Calculated properties

SnSiO4 in P2_1/c, #14 (ε_biax = -2.4% in the (001) plane) was studied in PBEsol, where its V/N equals 9.5 Å^3/atom.

CoRu7 in Im-3m, #229 was studied in PBE, where its V/N equals 13.9 Å^3/atom.

Within PBE, HfBa2O4 in I4/mmm, #139 (pressure: 8 GPa) is found to have a V/N of 16.1 Å^3/atom.

In experiments on HgSe (F-43m), the volume is 27.98 Å³/atom (diffraction). Within PET-OMat-S (machine-learned potential), zinc-blende HgSe in F-43m, #216 is found to have a V/N of 30.8 Å^3/atom.

Within PBE+U, MnCr4O7 in Cc is found to have a V/N of 11.3 Å^3/atom.

Within SevenNet-l3i5 (machine-learned potential), MnTiHg2O6 in P4/mmm, #123 is found to have a V/N of 11.8 Å^3/atom.

As measured, NdSe (Fm-3m) has a volume of 25.40 Å³/atom (diffraction). Within MACE-MPA-0 (machine-learned potential), rock-salt NdSe is found to have a V/N of 26.7 Å^3/atom.

HfTa2Si6 in C222, #21 was studied in PBEsol, where its V/N equals 14.8 Å^3/atom.

AuSn2Sb2 in C222 was studied in SevenNet-l3i5 (machine-learned potential), where its V/N equals 26.6 Å^3/atom.

Ru2LaGe2 in I4/mmm, #139 was studied in SevenNet-0 (machine-learned potential), where its V/N equals 19.2 Å^3/atom.

Measurements on AgSc (Pm-3m) find a volume of 19.86 Å³/atom (diffraction). Within r2SCAN+rVV10, CsCl-type AgSc is found to have a V/N of 19.7 Å^3/atom.

Within MACE-MPA-0 (machine-learned potential), InY2ScO6 in R3, #146 is found to have a V/N of 13.7 Å^3/atom.

Experimentally, unstrained ScN (Fm-3m) has a volume of 11.46 Å³/atom (diffraction). Within AM05, rock-salt ScN (uniaxial [001] strain of +1%) is found to have a V/N of 11.2 Å^3/atom.

In experiments on unstrained FeO (Fm-3m), the volume is 10.12 Å³/atom (298 K, diffraction). FeO in Fm-3m, #225 (ε_biax = +2.4% in the (111) plane) was studied in r2SCAN, where its V/N equals 9.9 Å^3/atom.

Within LDA, Ni3Pt2Co3 in P-4m2, #115 (ε_biax = -1.6% in the (001) plane) is found to have a V/N of 11.2 Å^3/atom.

Experimentally, MnF2 (P42/mnm) has a volume of 13.11 Å³/atom (diffraction). rutile MnF2 was studied in MACE-MPA-0 (machine-learned potential), where its V/N equals 13.9 Å^3/atom.

Experimentally, VH2 (Fm-3m) has a volume of 6.49 Å³/atom (diffraction). Within PBE, gamma-VH2 in Fm-3m, #225 is found to have a V/N of 6.2 Å^3/atom.

Within LDA, BiAgAsI in R3m, #160 is found to have a V/N of 26.8 Å^3/atom.

Measurements on WSi2 (I4/mmm) find a volume of 13.48 Å³/atom (diffraction). tetragonal WSi2 in I4/mmm was studied in PET-MAD-S 1.6 (machine-learned potential), where its V/N equals 13.3 Å^3/atom.

VTa2NbN4 in P3m1 (at 6 GPa) was studied in LDA, where its V/N equals 11.8 Å^3/atom.

Experiment gives Os (P63/mmc) a volume of 13.99 Å³/atom (diffraction). Os in P6_3/mmc, #194 was studied in LDA, where its V/N equals 13.7 Å^3/atom.

Measurements on ZnO (P63mc) find a volume of 11.90 Å³/atom (293 K, diffraction). rock-salt ZnO was studied in PBE+D3(BJ), where its V/N equals 10.0 Å^3/atom.

AlCuTi2 in P3m1, #156 was studied in PBE, where its V/N equals 15.7 Å^3/atom.

Experimentally, unstrained TaYO4 (P2/c) has a volume of 12.22 Å³/atom (diffraction). Within PBEsol, M'-TaYO4 in P2/c, #13 (ε_biax = -1.2% in the (010) plane) is found to have a V/N of 12.0 Å^3/atom.

Within PET-OMat-S (machine-learned potential), Sn2Co2CuAg3 in P-4m2, #115 is found to have a V/N of 16.2 Å^3/atom.

Experimentally, CrAgO2 (R-3m) has a volume of 11.90 Å³/atom (diffraction). Within PBEsol, CrAgO2 in C2/m, #12 is found to have a V/N of 11.5 Å^3/atom.

HgNa2 in I4/mcm, #140 was studied in PBE, where its V/N equals 30.4 Å^3/atom.

Within rigid-ion Morse (force field), SnSi2O6 in C222, #21 is found to have a V/N of 16.8 Å^3/atom.

When HfO2 (P21/c) is measured, the volume is 11.53 Å³/atom (diffraction). HfO2 in Pca21 was studied in PET-MAD-S 1.6 (machine-learned potential), where its V/N equals 11.1 Å^3/atom.

Within PBE, InAl in P4/mmm, #123 (uniaxial [001] strain of +4.5%) is found to have a V/N of 22.4 Å^3/atom.

Measurements on Nb (Im-3m) find a volume of 17.98 Å³/atom (diffraction). body-centered cubic Nb was studied in CHGNet 0.3.0 (machine-learned potential), where its V/N equals 18.5 Å^3/atom.

NbW7 in P-4m2, #115 was studied in GFN1-xTB (tight binding), where its V/N equals 17.4 Å^3/atom.